Calculated properties

formula; space group; system; functional; remark; result; lab value
Sb4STe5; -; nanosheet; PBEsol; -; "unit-cell parameter a 4.176 Å; cell length b 7.223 Å; thickness d from the bottommost to the topmost atom 7.450 Å"; -
MnCo5Ga2; I4/mmm; (100) face, 10.0 Å thick film; r2SCAN; -; "average DOS within approximately ±0.2 eV of the Fermi level 0.620 states/eV per atom; spin polarization near the Fermi level -31.09 %; largest local magnetic moment (spin contribution) 3.764 Bohr magnetons"; -
chalcopyrite copper gallium sulfide; -; -; r2SCAN; -; median photon energy hν for optical transitions 5.787 eV; -
Co2Pt; -; film with its surfaces parallel to the (110) planes, ≈7-Å-thick layer, film plane {100} in the underlying cubic frame, outermost Co exchanged for Ni; PBEsol+SOC; -; "average DOS within approximately ±0.2 eV of the Fermi level 1.387 states/eV per atom; largest local magnetic moment (spin contribution) 1.790 Bohr magnetons; maximum on-site orbital magnetic moment (absolute value) 0.114 Bohr magnetons"; -
Fe2CoGe; F-43m; Ga substituting for Co, 1 in 8; rVV10; doubtful: it includes the strain energy of another functional's geometry; substitution energy 1.46 eV; -
CaIr2Sn2; P4/nmm; Sn_Ir^× (5-fold site), 30-atom supercell; HSE06; -; average DOS within approximately ±0.4 eV of the Fermi level 0.312 states/eV per atom; -
SrCaSb; I4/mmm; -; r2SCAN; -; "theoretical maximum gap around the Fermi energy 0.358 eV; theoretical E_LUMO − E_HOMO 0.358 eV"; -
UCo5Si3; P4/mmm; -; PBEsol; doubtful; "average DOS within approximately ±0.4 eV of the Fermi level 1.446 states/eV per atom; spin polarization near the Fermi level 28.35 %"; -
Sc2SnN; R-3m; (11-20) face, 9.8 Å thick film; r2SCAN; -; surface energy σ 1.48 J/m2; -
SiSn; P-3m1; (10-10) surface, 3.7 Å film, hydrogen-capped; LDA; -; ionization energy 4.97 eV; -
hexagonal strontium aluminate; P63; N_O (site 2 of 4), site fraction 1/24; HSE06; doubtful; theoretical maximum gap around the Fermi energy 3.097 eV; undoped SrAl2O4 (P21): band gap = 6.5 eV
L13 Pt3Cu; -; Cu_Pt^× (next to 2 Cu and 10 Pt), 32-atom supercell; OFR2; -; average DOS within approximately ±0.4 eV of the Fermi level 0.963 states/eV per atom; -